Simulation summary

M06-SX run on K2FeGeTe4 (space group I-42m), +0.5% uniaxial strain parallel to [001] finished: magnetic moment = 0.50 μB/atom
DFT-r2SCAN run on hcp Co (space group P63/mmc), uniaxial [1-100] strain of +2%, laterally clamped finished: magnetic moment = 1.75 μB/atom [measured: unstrained Co (hcp, P63/mmc): saturation moment per atom 1.7 μB]
HSE06+D3(BJ) run on tantalum niobium vanadium sulfide Ta2NbVS8 (space group Pmm2) (remark: doubtful: the cell isn't fully relaxed) finished: magnetic moment = 0.31 μB/atom
DFT-PBEsol run on MnCo (space group Pmma) finished: magnetic moment = 0.00 μB/atom
r²SCAN+D3(BJ) run on calcium vanadium iodide Ca2VI6 (space group P-31m) finished: magnetic moment = 0.33 μB/atom
PBEsol+U run on manganese tantalum oxide MnTa2O6 (space group C2/m), cell parameters taken from MnV2O6 finished: magnetic moment = 0.56 μB/atom
DFT-r2SCAN run on V-Mn-Al compound V2Mn3Al (space group P4/mmm) (remark: doubtful) finished: magnetic moment = 0.73 μB/atom
rSCAN run on CrCo2Al (space group Fm-3m), +2% biaxial strain in the (001) plane, other dimensions held finished: magnetic moment = 0.75 μB/atom [measured: unstrained CrCo2Al (Fm-3m): saturation moment per atom 0.388 μB]
optB88-vdW run on Zr-Ir-Fe compound ZrIr2Fe (space group P4/mmm) finished: magnetic moment = 0.40 μB/atom
OFR2 run on full-Heusler Co2FeSi finished: magnetic moment = 1.42 μB/atom [measured: saturation moment per atom 1.5 μB (L2_1, ordered bulk samples)]
DFT-PBEsol run on Co-Fe-Ru compound Co4FeRu3 (space group Im-3m) finished: magnetic moment = 1.46 μB/atom
TM run on La-Mn-Pb compound LaMnPb (space group P4/nmm) (remark: not the ground state) finished: magnetic moment = 1.29 μB/atom
DFT-HSE06 run on inverse Heusler Fe2CoSi (space group F-43m), -0.75% biaxial strain in the (001) plane (remark: doubtful: the cells may be in different spin or electronic states, so their differences needn't come from the stated change) finished: magnetic moment = 1.75 μB/atom [measured: unstrained Fe2CoSi (F-43m): saturation moment per atom 1.22 μB (polycrystal, 5 K, SQUID magnetometry at 5 T)]
rev-vdW-DF2 run on rutile VO2 (space group P42/mnm), ε_biax = +1.5% in the (110) plane finished: magnetic moment = 0.33 μB/atom
DFT-PBEsol run on Co-Au-Cu compound CoAuCu (space group P3m1) finished: magnetic moment = 0.55 μB/atom
PBEsol+SOC run on MnZnSn2O6 (space group R3) finished: magnetic moment = 0.50 μB/atom